Calculated properties

Crystal  Symmetry  Case  observed  Method  Average volume per atom [Å³ per atom]
NbHfCN  R3m  -0.5% uniaxial deformation along [0001]  -  GGA-PBEsol  11.2
TaWNi6  P-6m2  -0.8% biaxial strain in the (0001) plane  -  PET-OMat-S (machine-learned potential)  11.9
Ga4AsP3  P-43m  -2.4% uniaxial deformation along [110]  -  GFN1-xTB (tight binding)  22.5
cubic PbTiO3  Pm-3m  -  PbTiO3 (P4mm): volume 12.62 Å³/atom (298 K, diffraction)  GGA-PBEsol  12.0
brookite TiO2  Pbca  -1.5% uniaxial deformation along [010]  unstrained TiO2 (Pbca): volume 10.72 Å³/atom (diffraction)  GFN1-xTB (tight binding)  9.6
Ge2SiC  P-6m2  pressurized to 1.5 GPa  -  rev-vdW-DF2  20.1
TiZrPb2O6  R3m  -  -  GGA-PBE  13.8
Ga3InAs2Sb2  Cmm2  +1% (001) biaxial strain  -  PBE+D3  28.3